Formula, Space group, System, Theory, Remark, Result, lab value
BiSbTe3, C2/m, -, MACE-MPA-0+D3(BJ) (machine-learned potential), -, enthalpy of formation -0.2 eV/atom, -
RbNaMgSe2, No. 119, -, DFT-PBEsol, -, average volume per atom 28 Å³/atom, -
Zn2HgBiI3, No. 6, -, DFT-r2SCAN, -, average Bi-site bond length (4 nearest neighbors) 2.706 Å, -
K3InBr4, I4/mmm, +2.4% biaxial strain in the (001) plane, DFT-r2SCAN, -, lowest zone-center optical phonon frequency (negative if imaginary) -31.83 cm^-1; average high-frequency dielectric constant 3.087; polarization-averaged long-wavelength refractive index 1.757, -
VMo2AlC2, No. 194, -, DFT-r2SCAN, -, average volume per atom 12 Å³/atom, -
In4SnO8, C2/m, -, DFT-r2SCAN, -, unit cell dimension b 3.337 Å; unit-cell edge length c 10.35 Å; D_calc 6.269 g/cm^3; average distance from each atom to its closest neighbor 2.052 Å; conventional unit cell angle β 125.0 °; average nearest-neighbor distance around In (CN = 4) 2.100 Å, -
HfSe2Cl2, No. 2, -, vdW-DF-cx, doubtful: it includes the strain energy of another functional's geometry, enthalpy of formation -1.4 eV/atom, -
MoPt4, No. 87, under biaxial strain of -0.5% in the (001) plane, DFT-HSE06, -, calculated band gap E_g 0.0 eV, -
Zr2InN MAX phase, -, under biaxial strain of -1.5% in the (0001) plane, DFT-PBEsol, -, lowest zone-center optical phonon frequency (negative if imaginary) 65.22 cm^-1, -
rocksalt TaC, No. 225, under biaxial strain of -1% in the (110) plane, DFT-HSE06, -, average volume per atom 11 Å³/atom, unstrained TaC (Fm-3m): volume = 11.04 Å³/atom (diffraction)
BaGeF4, No. 38, -, DFT-HSE06, -, calculated min. direct gap 6.038 eV, -
CaLa2Al2, Cmmm, -, r2SCAN+SOC, -, calculated band gap E_g 0.0 eV, -
chalcopyrite CdGeAs2, -, -, DFT-r2SCAN, -, average volume per atom 25 Å³/atom, -
Hf3Ge3N8, No. 166, under biaxial strain of +3% in the (11-20) plane, OFR2, -, average volume per atom 12 Å³/atom, -
In4P3As, P3m1, +2.4% uniaxial strain along [0001], PBEsol+D3, -, average volume per atom 26 Å³/atom, -
kesterite Cu2ZnSnSe4, -, [110]–[001] shear strain: +4.5%, r2SCAN+D3(BJ), -, E_strained − E_unstrained 5.424 meV per atom; σ_shear 1.696 GPa, -
YAlTe3, No. 11, -, DFT-r2SCAN, doubtful, harmonic average of the effective mass of holes over crystal directions 0.531 m0, -
Mg3ZnO4, No. 123, -, DFT-r2SCAN, -, calculated band gap E_g 3.4 eV, -
Fe2Co2Al, No. 166, -, DFT-HSE06, without LO-TO splitting, maximum zone-center phonon frequency (no LO-TO splitting) 335 cm^-1, -
o-HfO2, No. 29, [100]–[010] shear strain: +1.2%, DFT-PBEsol, without LO-TO splitting, maximum zone-center phonon frequency (no LO-TO splitting) 726 cm^-1, "unstrained HfO2 (monoclinic, P21/c): highest zone-centre phonon = 774 cm⁻¹ (highest Raman-active mode, Raman spectroscopy)"
NaLiAg2Sr2S4, No. 8, -, PET-OMat-S (machine-learned potential), -, compression modulus 47 GPa, -
In2CuAg, Pm, -, DFT-HSE06, doubtful, average v_F 10.04 10⁵ m/s, -
LiZnAsO4, No. 82, -, DFT-PBEsol, -, average volume per atom 13 Å³/atom, -
CsNa2LaI6, No. 146, -, r2SCAN+D3(BJ), doubtful: it includes the strain energy of another functional's geometry, enthalpy of formation -1.9 eV/atom, -